DFT-PBE run on MgGeO3 in C2/m, -1.5% biaxial strain in the (001) plane finished: computed minimum vertical band gap = 2.622 eV [observed: unstrained MgGeO3 (Pbca): optical gap 5.68 eV (polycrystal, 295 K, diffuse reflectance)]
DFT-PBEsol run on Sc2GaAlO6 in R3 (remark: doubtful) finished: CBM effective mass = 2.45 mₑ
optB88-vdW run on CrCoS2Cl2, atomically thin sheet finished: maximum site-projected spin moment = 2.929 μB
MACE-MPA-0 (machine-learned potential) run on MoZrCN in P3m1 finished: lowest zone-centre optic mode frequency (negative when imaginary) = 63.01 1/cm
DFT-r2SCAN run on SnHfSr2O6 in Fm-3m, fixed Sr2HfGeO6 cell finished: CBM effective mass = 0.56 mₑ
DFT-PBEsol run on copper(I) bromide, atomically thin sheet finished: CBM depth below vacuum = 3.65 eV
RPBE run on GaAlIn2O6 in R3, P = 9 GPa finished: computed band gap = 2.57 eV
MACE-MPA-0 (machine-learned potential) run on HfZr2Nb2C2N3 in Imm2, +1.6% uniaxial strain along [100] finished: mean atomic volume = 12.0 A^3/atom
DFT-PBE run on WO3 in P4/nmm, -4.5% biaxial strain in the (110) plane finished: mean atomic volume = 13.2 A^3/atom [observed: unstrained WO3 (P4/nmm): volume 13.83 Å³/atom (diffraction)]
WC run on NbScSi in Fmmm finished: density of states within about 0.2 eV of the Fermi energy = 0.585 states/eV per atom
DFT-PBEsol run on tin disulfide in Fd-3m, ε = +2% along [110], all other strain components zero finished: E_strain = 2.266 meV/atom, uniaxial tensile stress (negative in compression) = 1.529 GPa
PBE+U run on FeNiLiF6 in P321 finished: maximum site-projected spin moment = 4.420 μB